Simulation summary

Co2Ni3B4 (Immm) | r²SCAN | ΔH$_{f}$ -0.17 eV per atom
IrSeBr (Pmmn) | r2SCAN+rVV10 | ΔH$_{f}$ -0.34 eV per atom
famatinite Cu3SbS4 (I-42m) | r²SCAN | ΔH$_{f}$ -0.31 eV per atom [experiment: formation enthalpy -248 kJ/mol (powder, 298 K, EMF)]
SbCl$_{5}$ (Pmmn) | rev-vdW-DF2 | ΔH$_{f}$ -0.76 eV per atom
ZrBr2 (P-3m1) | GGA-PBE | ΔH$_{f}$ -1.21 eV per atom [experiment: ZrBr2 (phase not stated): formation enthalpy -418 kJ/mol]
HfMo2 (Fd-3m) | r²SCAN | ΔH$_{f}$ -0.17 eV per atom [experiment: formation enthalpy -19.2 kJ/mol (powder, high-temperature direct synthesis calorimetry)]
TlSmO$_{2}$ (R$\bar{3}$m) | r2SCAN+rVV10 | ΔH$_{f}$ -2.52 eV per atom
Rb2InAlF6 (Cm) | r2SCAN+rVV10 | ΔH$_{f}$ -3.17 eV per atom